First-principles data

orthorhombic ZrGe (Pnma), Al replacing Ge (AlGe), 1 in every 16 substituted by TM -> density of states N(E) averaged over approximately EF ± 0.4 eV 0.343 states/eV per atom
(10-10) trigonal Hf2VN3 surface (P-3m1), 5.4 Å slab by r2SCAN+SOC (remark: doubtful) -> density of states N(E) averaged over approximately EF ± 0.2 eV 0.289 states/eV per atom
rhombohedral LaAlO3 (R-3c) by BLYP+U -> calculated largest eigenvalue gap in the neighborhood of the Fermi level 4.112 eV, calculated energy gap between occupied and unoccupied states 4.112 eV; vs measured: band gap = 5.6 eV (single crystal, optical measurement)
TaNbMoS5Se (P1) by rVV10 -> compression modulus 53 GPa